Calculated properties

TmEr₄Ni₂Sn [I4/mcm] by DFT (PBE) -> a 7.574 Å, cell length c 13.25 Å
alpha-Si₃N₄, (112̄0) plane strained biaxially by -0.5% by HSE06@PBE -> calculated band gap Eg 6.08 eV; vs expt.: unstrained Si3N4 (P31c): optical gap = 5.6 eV (powder, diffuse reflectance edge)
Ni₃Cu₃Ge₂ [R3m], under an applied pressure of 3 GPa by r2SCAN meta-GGA -> a 4.012 Å, cell length c 19.75 Å, mass per unit volume 9.265 g/cm3, average nearest-neighbor distance ⟨dNN⟩ 2.438 Å, d_avg (Ge site to first-shell neighbours) 2.563 Å
Au₄N₃Br₂Cl [C2], uniaxially strained by +3% along [100] by r2SCAN meta-GGA -> volume 20.0 Å³ per atom
Cr₃InN₄ [Pm3̄m] by DFT (PBE) (remark: not the ground state) -> bulk modulus B 206 GPa
In₃GaP₃As [Pmm2], biaxially strained by +2.4% in the (001) plane, cell otherwise fixed by DFT (PBEsol) -> calculated band gap Eg 0.16 eV
SnAs [R3m], in the unit cell of BiAs by BLYP (remark: doubtful: it relaxed to a cell whose proportions differ from the given one's by over 8%) -> density of states within about 0.2 eV of the Fermi energy 0.681 states/eV per atom, mean magnitude of the group velocity on the Fermi surface 5.547 10⁵ m/s
BN, two-dimensional crystal, εxx = +2.4%, other strain components zero, x ∥ shortest lattice vector by HSEsol -> calculated band gap Eg 5.80 eV
Y₂Al₃N₅ [Immm] by DFT (PBEsol) (remark: without LO-TO splitting) -> highest phonon wavenumber at q = 0 (without LO–TO splitting) 733 cm^-1
FeCo₂NiB₂ [Cm], (001) plane strained biaxially by +1% by PET-OMat-S (machine-learned potential) -> volume 8.9 Å³ per atom
ZrGeO₄ [P4̄m2], under an applied pressure of 6 GPa by DFT (PBE) -> calculated band gap Eg 1.20 eV
LaTaO₄ [P4̄m2] by GW (G0W0 from PBE) -> calculated band gap Eg 3.16 eV
LuInGaAlO6 [Cm], +2.4% uniaxial strain along [010] by DFT (PBE) -> calculated band gap Eg 2.22 eV
La2Co3AuSi4 [P-4m2] by SevenNet-0 (machine-learned potential) -> bulk modulus B 119 GPa
Sr₂HfTiO₆ [Amm2], [001], [100] shear strain component = +2.4% by DFT (PBE) -> strain energy 1.881 meV/atom, stress in shear 1.875 GPa
RbScPBr [R3m] by DFT (PBE) -> isotropic shear modulus μ (Hill approximation) 16.57 GPa, aggregate Young's modulus Y (VRH) 42.50 GPa, elastic constant C11 56.94 GPa, elastic constant C12 24.85 GPa, elastic constant C13 17.19 GPa
WMoS₃Se [Cm] by r2SCAN+rVV10 -> calculated band gap Eg 0.94 eV
cubic PbTiO₃ [Pm3̄m] by DFT (PBE) -> lowest q = 0 optical phonon frequency ν_opt (minus sign if imaginary) -181.3 cm^-1, mean high-frequency relative permittivity 8.534, directionally averaged long-wavelength refractive index 2.921, birefringence Δn (ne − no) 0.000; vs expt.: PbTiO3 (P4mm): electronic permittivity = 7 (300 K); PbTiO3 (tetragonal, P4mm): refractive index = 2.75 (at 589 nm)
TaZn₂ [Fd3̄m] by DFT (PBE) -> total density of states (TDOS) at EF 0.389 states/eV per atom
L21 Co₂MnGa by PET-OMat-S (machine-learned potential) -> volume 11.5 Å³ per atom
Mn2PBr [R-3m] by SevenNet-0 (machine-learned potential) (remark: not the ground state) -> lowest q = 0 optical phonon frequency ν_opt (minus sign if imaginary) 25.50 cm^-1
zinc-blende ZnSe, (001) plane strained biaxially by +3% by Stillinger-Weber (force field) -> lowest q = 0 optical phonon frequency ν_opt (minus sign if imaginary) 325.2 cm^-1
Cd2STe [P3m1] by Stillinger-Weber (force field) -> bulk modulus B 49 GPa
berlinite (AlPO₄), uniaxially strained by -3% along [112̄0] by DFT (PBEsol) -> a 4.972 Å, cell length c 11.06 Å, mass per unit volume 2.615 g/cm3, average nearest-neighbor distance ⟨dNN⟩ 1.569 Å, d_min(P–first shell) 1.532 Å, longest P–neighbour distance in the first coordination sphere 1.537 Å; vs expt.: unstrained AlPO4 (berlinite, P3121): a = 4.942 Å (298 K, X-ray diffraction); unstrained AlPO4 (trigonal, P3121): density = 2.56 g/cm³ (single crystal, 298 K)
Ni [Fm3̄m] by DFT (PBE) -> density of states within about 0.2 eV of the Fermi energy 1.588 states/eV per atom, mean magnitude of the group velocity on the Fermi surface 2.962 10⁵ m/s, spin polarization P close to the Fermi level -78.97 %, largest on-site spin moment 0.680 μB; vs expt.: ordered moment = 0.6 μB (fcc, for Ni, 0 K, neutron diffraction)
alpha-Sn by DFT-LDA -> a 6.477 Å, mass per unit volume 5.804 g/cm3, average nearest-neighbor distance ⟨dNN⟩ 2.805 Å, d_min(Sn–first shell) 2.805 Å, longest Sn–neighbour distance in the first coordination sphere 2.805 Å; vs expt.: a = 6.491 Å (diamond cubic, phase stable below 13.2 C), density = 5.76 g/cm³ (α, 293 K)
Mo₅Cr₂ [Fmmm], (001) plane strained biaxially by +2% by r2SCAN meta-GGA -> density of states within about 0.2 eV of the Fermi energy 0.677 states/eV per atom
w-AlN, uniaxially strained by +2% along [112̄0] by DFT (PBEsol) -> strain averaged over the two transverse directions -0.530 %
KCO₂ [C2/m] by DFT (PBEsol) (remark: doubtful) -> me* 3.71 mₑ
HgZn₄S₄Se [R3m] by DFT (PBEsol) -> directionally averaged hole effective mass (harmonic mean) 0.392 mₑ
TiSiO₄ [Pmma], (001) plane strained biaxially by +1.5% by DFT (PBE) -> volume 20.9 Å³ per atom
HS [P6₃mc] by r2SCAN+rVV10 -> mass per unit volume 2.078 g/cm3, average nearest-neighbor distance ⟨dNN⟩ 1.347 Å, a 2.982 Å, cell length c 6.860 Å, min. NN distance for H 1.347 Å